First-principles data

At the PET-OMat-S (machine-learned potential) level, tetragonal Ag1 W4 (I4/mmm) shows a bulk modulus B0 of 214 GPa.
At the CHGNet 0.3.0 (machine-learned potential) level, cubic Lu1 Mg1 (Pm3̄m) (with the lattice vectors of MgY) shows a bulk modulus B0 of 41 GPa.
Experiment gives Mg2Ge (Fm-3m) a bulk modulus of 54.6 GPa (single crystal, from measured single-crystal elastic constants). According to r2SCAN, antifluorite Mg₂Ge (Fm3̄m) has a bulk modulus B0 of 57 GPa.
At the r2SCAN+D4 level, In2SeS (P-6m2) shows a bulk modulus B0 of 27 GPa.
At the MACE-MPA-0 (machine-learned potential) level, Ag2In2TeSe3 (Fmm2) shows a bulk modulus B0 of 39 GPa.
According to PBEsol, orthorhombic Al1 As2 Ga2 Sb1 (Imm2) has a bulk modulus B0 of 63 GPa.
According to rev-vdW-DF2, 1T-SnSe2 (P-3m1) has a bulk modulus B0 of 32 GPa.
At the PET-OMat-S (machine-learned potential) level, rhombohedral C2 N3 Zr5 (R3̄m) shows a bulk modulus B0 of 229 GPa.
According to MACE-MPA-0 (machine-learned potential), monoclinic Ge3 Ni2 Si1 Zr2 (Pm) has a bulk modulus B0 of 118 GPa.
According to PBEsol, trigonal In1 Li1 Te2 (P3m1) has a bulk modulus B0 of 25 GPa.
At the PET-OMAD-S (machine-learned potential) level, tetragonal C8 Si5 Ta3 (P4̄) shows a bulk modulus B0 of 200 GPa.
According to SevenNet-l3i5 (machine-learned potential), In8P5As3 (Pm) has a bulk modulus B0 of 53 GPa.
According to MACE-MPA-0 (machine-learned potential), rhombohedral Ge1 Ru4 Si3 (R3) has a bulk modulus B0 of 171 GPa.
According to SevenNet-l3i5 (machine-learned potential), cubic Cr2 Ge1 O4 (Fd3̄m) (remark: not the ground state) has a bulk modulus B0 of 200 GPa.
At the MACE-MPA-0 (machine-learned potential) level, hexagonal Co1 Ru1 Sn2 (P6/mmm) shows a bulk modulus B0 of 138 GPa.
At the MACE-MPA-0 (machine-learned potential) level, YNbO4 (Cmmm) shows a bulk modulus B0 of 161 GPa.